Rb2Pd3Se4 in Fmmm, on the lattice of Cs2Pd3Se4; HSE06; mean distance to the nearest neighbour: 2.750 Å; mean distance from the Rb site to its 17 nearest neighbours: 3.994 Å
AlBN2 in Pm, +1.2% biaxial strain in the (100) plane; r2SCAN+rVV10; energy relative to the unstrained cell: 2.344 meV/atom; mean in-plane stress, positive in tension: 3.573 GPa
Nb<sub>5</sub>Ti in Cmmm; HSE06; lowest optical phonon at the zone centre (negative if imaginary): 41.39 cm⁻¹
Ag<sub>4</sub>PdSr in P-6m2; PBEsol; volume: 20.1 Å³/atom
Ba2CaB2Se5S in P1; SevenNet-l3i5+D3(BJ) (machine-learned potential); volume: 26.4 Å³/atom
Cs2SrOsO6 in Fm-3m; r2SCAN; volume: 16.9 Å³/atom
Mg<sub>2</sub>S<sub>3</sub>TeZn<sub>2</sub> in Cmmm; HSE06; elastic Debye temperature: 381.0 K
ClCs<sub>2</sub>ORb in P4/mbm; MN15-L; reflectance at 589 nm: 7.557 %; refractive index at 589 nm: 1.750; extinction coefficient at 589 nm: 0.098; refractive index at 193 nm: 1.590; extinction coefficient at 193 nm: 0.488
CdCu<sub>4</sub>O<sub>6</sub>Sr in Pmm2, +1.2% biaxial strain in the (001) plane; HSE06; density of states within about 0.4 eV of the Fermi level: 0.221 states/eV per atom; energy relative to the unstrained cell: 2.616 meV/atom; mean in-plane stress, positive in tension: 2.692 GPa
At<sub>2</sub>Cl<sub>2</sub>Cs<sub>2</sub>Pb in I4/mmm, -1% uniaxial strain along [110]; r2SCAN; volume: 45.5 Å³/atom
Se<sub>2</sub>Si in Pa-3; rev-vdW-DF2; density of states within about 0.4 eV of the Fermi level: 0.450 states/eV per atom; energy relative to the I-42d structure: 372.3 meV/atom
Ba<sub>2</sub>Pd<sub>2</sub>SeTe in C2/m; SevenNet-0 (machine-learned potential); bulk modulus: 54 GPa
Ga<sub>3</sub>NSb<sub>2</sub> in I-4m2; PBEsol; lowest optical phonon at the zone centre (negative if imaginary): 38.56 cm⁻¹
PSbTi<sub>2</sub> in P6<sub>3</sub>/mmc; SCAN+rVV10; density of states within about 0.2 eV of the Fermi level: 0.336 states/eV per atom
HInOS in P2<sub>1</sub>/m; MACE-MPA-0 (machine-learned potential); volume: 16.0 Å³/atom
As<sub>4</sub>Cd<sub>4</sub>CsK<sub>2</sub>Rb in C2/m, -1.2% uniaxial strain along [001]; PBEsol; volume: 30.9 Å³/atom
alpha-PbO2-type GeO2 in Pbcn; PBEsol (remark: without LO-TO splitting); top optical phonon: 784 cm-1; vs measured: GeO2 (rutile, P42/mnm): highest zone-centre phonon = 870 cm⁻¹ (single crystal, nonpolarized backscattering Raman)
At<sub>4</sub>BeZn in C2; rVV10; highest zone-centre vibration of the computed cell: 375.5 cm⁻¹; energy of mixing from BeAt2 and ZnAt2 in the Ibam structure: 8.463 meV/atom
GaPOS3 in P1, +1.2% uniaxial strain along [001]; DD-r2SCANH; calculated smallest direct gap: 5.069 eV
ZrTa5Pt2 in P-4m2; r2SCAN; density of states within about 0.2 eV of the Fermi level: 0.682 states/eV per atom
TaNbB4 in Pmmm, 1 + 1 superlattice; PBEsol; density of states within about 0.4 eV of the Fermi level: 0.324 states/eV per atom; shear modulus (Hill average): 218.7 GPa; Young's modulus (Hill average): 531.4 GPa; Drude plasma energy (mean over directions): 8.514 eV; resistivity times mean free path, ρλ (mean over directions): 6.128 10⁻¹⁶ Ω m²; Poisson's ratio (Hill average): 0.215
KTaF6 in R-3m; PET-MAD-S 1.6+D3(BJ) (machine-learned potential); elastic Debye temperature: 196.8 K
CdGeK<sub>2</sub>S<sub>4</sub> in I-4; r2SCAN; lowest optical phonon at the zone centre (negative if imaginary): 59.92 cm⁻¹; mean electronic relative permittivity: 4.186; long-wavelength refractive index (mean over directions): 2.046; birefringence (extraordinary less ordinary index): -0.096
AgCd<sub>2</sub>Nb in P4/mmm; r2SCAN; density of states within about 0.2 eV of the Fermi level: 0.533 states/eV per atom; mean Fermi velocity: 5.554 10⁵ m/s; Drude plasma energy (mean over directions): 5.554 eV; Drude plasma energy (in the basal plane): 6.134 eV; Drude plasma energy (along c): 4.156 eV; resistivity times mean free path, ρλ (mean over directions): 11.22 10⁻¹⁶ Ω m²